Computed values

Al5P3As2 [#44], at 4 GPa / PBEsol+D3 / volume 20.2 Å³/atom
mercury(II) sulfate [#31] / r2SCAN meta-GGA / volume 12.8 Å³/atom; vs measured: volume 12.59 Å³/atom (diffraction)
InAl3P3As [#6] / DFT (PBEsol) / volume 22.2 Å³/atom
CuSi2P3 [#44], at 12 GPa / r2SCAN meta-GGA / volume 16.2 Å³/atom
ScAlNAs [#160] / BEEF-vdW / volume 18.4 Å³/atom
tungsten ruthenium germanide (WRu3Ge4) [#146] / mBEEF / volume 14.2 Å³/atom
NiSiP2 [P-4m2] / r2SCAN-L / volume 16.8 Å³/atom
gallium aluminum nitride (GaAl3N4) [#166], -2% biaxial strain in the (0001) plane / TM / volume 8.2 Å³/atom
BaSbO3 [#148], -1.5% biaxial strain in the (11-20) plane / DFT (PBEsol) / volume 14.9 Å³/atom
gold(III) phosphate [#82] / PET-MAD-S 1.6 (machine-learned potential) / volume 12.4 Å³/atom
Ta3Ir5 [Amm2], at 6 GPa / r2SCAN+SOC / volume 15.1 Å³/atom
intermetallic CaCu2Al3 [#191] / vdW-DF2 / volume 18.4 Å³/atom